Rb3PmAc2Se6 [C2/m] by r²SCAN+rVV10 → formation energy -2.06 eV/atom
monoclinic Ti4Ir2Pt3 [C2/m, #12] by r²SCAN → formation energy -0.92 eV/atom
Ni2MnGa [I4/mmm] by r²SCAN → formation energy -0.39 eV/atom; vs experiment: Ni2MnGa (Fm-3m): formation enthalpy = -119.2 kJ/mol (298 K, direct reaction calorimetry)
tetragonal Cs2CuNiCl6 [I4/mmm, #139] by r²SCAN+U+rVV10 → formation energy -1.47 eV/atom
tetragonal FeCoPt2 [P4/mmm, #123] by r²SCAN → formation energy -0.29 eV/atom
La2Pd3GaSi4 [P-4m2] by r²SCAN → formation energy -0.86 eV/atom
trigonal Cs2Sc2TeSe3 [P3m1, #156] by r²SCAN+rVV10 → formation energy -1.76 eV/atom
rhombohedral Na3PaNp3S8 [R-3m, #166] by r²SCAN → formation energy -1.92 eV/atom